{"compound": "CrLaSb3", "space_group": "Pbcm", "method": "PBE", "energy of formation [eV per atom]": -0.51}
{"compound": "14H-SiC", "system": "biaxial ε∥ = +1.5%, (10-10) plane", "method": "PBE", "volume [Å³ per atom]": 10.8, "lab value": "unstrained SiC (P3m1): volume 10.35 Å³/atom (diffraction)"}
{"compound": "PtS", "space_group": "P42/mmc", "method": "GW (G0W0@PBE)", "calculated smallest direct gap [eV]": 1.351, "lab value": "band gap 0.64 eV (thermal gap)"}
{"compound": "PbCs2F6", "space_group": "Fm-3m", "method": "HSE06@PBE", "calculated smallest direct gap [eV]": 5.798}
{"compound": "WTi4C5", "space_group": "R-3m", "system": "+3% biaxial strain in the (10-10) plane", "method": "r²SCAN+rVV10", "volume [Å³ per atom]": 10.6}
{"compound": "NiPtCoRu", "space_group": "Pmmm", "method": "r²SCAN", "remark": "doubtful: it includes the strain energy of another functional's geometry", "energy of formation [eV per atom]": 0.02}
{"compound": "NbTaLi2O6", "space_group": "R-3", "method": "PBEsol", "mean electron mass [electron masses]": 0.61}
{"compound": "In3GaAl2Sb6", "space_group": "Cm", "system": "+1.2% uniaxial strain along [100]", "method": "SevenNet-l3i5+D3(BJ) (machine-learned potential)", "volume [Å³ per atom]": 31.9}
{"compound": "NiCoFe3", "space_group": "Fmm2", "method": "PET-OMat-S (machine-learned potential)", "volume [Å³ per atom]": 11.4}
{"compound": "WGeSi", "space_group": "Cm", "method": "LDA", "remark": "doubtful: it includes the strain energy of another functional's geometry", "energy of formation [eV per atom]": -0.20}
{"compound": "SnAgF6", "space_group": "P-1", "system": "biaxial ε∥ = -1.5%, (001) plane", "method": "LDA", "volume [Å³ per atom]": 13.2, "lab value": "unstrained SnAgF6 (P-1): volume 14.73 Å³/atom (diffraction)"}
{"compound": "GaInBSb3", "space_group": "Cm", "system": "-1% uniaxial strain parallel to [010]", "method": "PBE", "lattice constant a [Å]": 22.93, "lattice constant b [Å]": 4.155, "lattice constant c [Å]": 6.892, "density [g/cm³]": 5.671, "mean distance to the nearest neighbour [Å]": 2.518, "shortest distance from In to its first shell of neighbours [Å]": 2.772}